Simulation summary

Crystal & Symmetry & System & Theory & Remark & Result & expt. \\
\hline
HfZr3O8 & I-42m & - & HSE06@PBE & - & calculated widest gap in the density of states around E_F 6.178 eV; calculated HOMO-LUMO gap 6.178 eV & - \\
InAlO3 & R3c & Sn substituting for Al, 1 in 8 & mBJ & - & calculated widest gap in the density of states around E_F 3.730 eV; calculated HOMO-LUMO gap 0.000 eV & - \\
ordered MgGa0.5Al1.5O4 & P1 & Ga(Al)^{0} center (site 2 of 3), simulation box of 28 atoms & r2SCAN & - & calculated widest gap in the density of states around E_F 4.050 eV; calculated HOMO-LUMO gap 4.050 eV & - \\
CsTlClI & P4mm & Vac(I)^{0} center, simulation box of 32 atoms & PBEsol & - & calculated widest gap in the density of states around E_F 1.770 eV; calculated HOMO-LUMO gap 0.000 eV & - \\
ordered Sn0.2Si0.3Ge0.5 & C2 & - & HSE06 & - & calculated widest gap in the density of states around E_F 1.072 eV; calculated HOMO-LUMO gap 1.072 eV & - \\
ordered Hf0.5Ti0.5VO4 & Cm & - & PBEsol0 & doubtful & calculated widest gap in the density of states around E_F 3.446 eV & - \\
ordered Mg0.5Cd0.5S0.5Se0.5 & P3m1 & Se(S)^{0} center, simulation box of 36 atoms & PBE & - & calculated widest gap in the density of states around E_F 1.390 eV; calculated HOMO-LUMO gap 1.390 eV & - \\
MgHfSi2O7 & C2 & B substituting for Si, 1 in 6 & HSEsol & - & calculated widest gap in the density of states around E_F 4.346 eV; calculated HOMO-LUMO gap 1.836 eV; cell spin magnetic moment 1 μ_B; largest atomic spin magnetic moment 0.487 μ_B & - \\
silver thioarsenite & R3c & - & r2SCAN+D3(BJ) & - & calculated widest gap in the density of states around E_F 1.121 eV; calculated HOMO-LUMO gap 1.121 eV & band gap = 2.0 eV (approximate) \\
β-gallium(II) sulfide & P63/mmc & at a (0001) biaxial strain of +0.8% & PBE+D3(BJ) & - & calculated widest gap in the density of states around E_F 1.511 eV; calculated HOMO-LUMO gap 1.511 eV & unstrained GaS (beta polytype, hexagonal, P63/mmc): band gap = 2.59 eV (77 K) \\
BaSrTi2O6 & P4mm & neutral Ti vacancy (6-fold site), 30-atom cell & HSEsol & - & calculated widest gap in the density of states around E_F 1.070 eV; calculated HOMO-LUMO gap 0.000 eV; cell spin magnetic moment 4 μ_B; largest atomic spin magnetic moment 0.565 μ_B & Ba0.5Sr0.5TiO3 (alloy, Pm-3m): optical gap = 3.05 eV (film, spin-coated at 5500 rpm on Si(100), annealed 850 C, reflectance Tauc plot) \\
GaScO3 & Cm & Vac(O)^{0} center (next to 1 Ga and 2 Sc), simulation box of 30 atoms & PBE & - & calculated widest gap in the density of states around E_F 1.790 eV; calculated HOMO-LUMO gap 1.790 eV & - \\
ordered In0.8Al0.2P & Cm & Vac(P)^{0} center (site 2 of 5), simulation box of 30 atoms & HSE06 & - & calculated widest gap in the density of states around E_F 0.478 eV; calculated HOMO-LUMO gap 0.000 eV & In0.8Al0.2P (P63mc): band gap = 1.8 eV (nanostructure, 300 K, broad cathodoluminescence peak assigned to the shell) \\
zinc-blende SiGe & F-43m & P substituting for Si, 1 in 16 & rev-vdW-DF2 & - & calculated widest gap in the density of states around E_F 0.400 eV; calculated HOMO-LUMO gap 0.000 eV & Si0.5Ge0.5 (alloy, amorphous): optical gap = 1.43 eV (film, hydrogenated a-Si,Ge:H, about 50 at.% Ge, magnetron sputtered, Tauc plot) \\
ordered AlP0.5As0.5 & P-4m2 & Ti(Al) center (next to 4 P), on 1 of 16 sublattice sites & PBE & - & calculated widest gap in the density of states around E_F 0.886 eV; calculated HOMO-LUMO gap 0.000 eV & - \\
GeBi2Sb2Te7 & P3m1 & - & HSE06@PBE & - & calculated widest gap in the density of states around E_F 0.457 eV; calculated HOMO-LUMO gap 0.457 eV & - \\
Y2InGaAl2N6 & P1 & - & HSE03 & - & calculated widest gap in the density of states around E_F 3.234 eV; calculated HOMO-LUMO gap 3.234 eV & - \\
ordered W0.75Mo0.25O3 & P4 & - & HSE06 & - & calculated widest gap in the density of states around E_F 1.700 eV; calculated HOMO-LUMO gap 1.700 eV & - \\
GaAl2BN4 & Pm & Vac(B)^{0} center, simulation box of 32 atoms & r2SCAN+rVV10 & - & calculated widest gap in the density of states around E_F 2.838 eV; calculated HOMO-LUMO gap 0.020 eV & - \\
ordered WSSe0.5Te0.5 & P3m1 & Se(Te)^{0} center, simulation box of 24 atoms & HSE06@PBE & - & calculated widest gap in the density of states around E_F 1.054 eV; calculated HOMO-LUMO gap 1.054 eV & - \\
ordered Sr0.5Ca0.5TiO3 & I-42m & - & PBE & - & calculated widest gap in the density of states around E_F 2.190 eV; calculated HOMO-LUMO gap 2.190 eV & - \\
lithium orthosilicate & P-1 & N(O) center (site 2 of 4), on 1 of 16 sublattice sites & HSE03 & - & calculated widest gap in the density of states around E_F 3.107 eV; calculated HOMO-LUMO gap 2.121 eV; cell spin magnetic moment 1 μ_B; largest atomic spin magnetic moment 0.522 μ_B & - \\
Sc2TiSiO7 & Cm & - & PBE0 & - & calculated widest gap in the density of states around E_F 6.724 eV; calculated HOMO-LUMO gap 6.724 eV & - \\
ZrPCl & P3m1 & at a (0001) biaxial strain of +2.4% & B3LYP & - & calculated widest gap in the density of states around E_F 2.979 eV; calculated HOMO-LUMO gap 2.979 eV & - \\
Pb2TiSnO6 & Amm2 & neutral O vacancy (site 5 of 5), 30-atom cell & HSE06 & - & calculated widest gap in the density of states around E_F 2.979 eV; calculated HOMO-LUMO gap 2.979 eV & - \\
wurtzite gallium nitride & P63mc & Vac(Ga)^{0} center, simulation box of 36 atoms & HSE06@PBE & - & calculated widest gap in the density of states around E_F 1.081 eV; calculated HOMO-LUMO gap 0.426 eV; largest atomic spin magnetic moment 0.236 μ_B & undoped GaN (2H, P63mc): band gap = 3.44 eV (direct) \\
SnSiS2Se2 & Pm & - & HSE06@PBE & - & calculated widest gap in the density of states around E_F 0.654 eV; calculated HOMO-LUMO gap 0.654 eV & - \\
δ-HAlO2 & Pmn21 & H(i)^{0} center, simulation box of 32 atoms & PBEsol & - & calculated widest gap in the density of states around E_F 2.531 eV; calculated HOMO-LUMO gap 1.428 eV & - \\
cadmium diphosphide & I4122 & - & PBE & - & calculated widest gap in the density of states around E_F 0.830 eV; calculated HOMO-LUMO gap 0.830 eV & CdP2 (P43212): band gap = 2.06 eV (single crystal, 300 K) \\
rock-salt TlBr & Fm-3m & neutral Tl vacancy, 32-atom cell & PBE & - & calculated widest gap in the density of states around E_F 2.288 eV; calculated HOMO-LUMO gap 0.000 eV & undoped TlBr (CsCl type, Pm-3m): band gap = 2.7 eV (approximate) \\
sodium plumbite & P212121 & - & PBEsol0 & - & calculated widest gap in the density of states around E_F 3.805 eV; calculated HOMO-LUMO gap 3.805 eV & - \\
SnSi5C6 & P3m1 & B(Si) center (site 1 of 5), on 1 of 15 sublattice sites & GFN1-xTB (tight binding) & - & calculated widest gap in the density of states around E_F 2.003 eV; calculated HOMO-LUMO gap 0.000 eV & - \\